First-principles data

Ti2LaKO6 [I-42m] was studied in DFT-PBEsol, where its calculated smallest direct gap equals 1.845 eV.

chalcopyrite MgSiN2 [I-42d] was studied in DFT-PBE, where its calculated smallest direct gap equals 3.877 eV. Experimentally, MgSiN2 (Pna21) has a smallest direct gap of 6.35 eV (film, optical transmittance).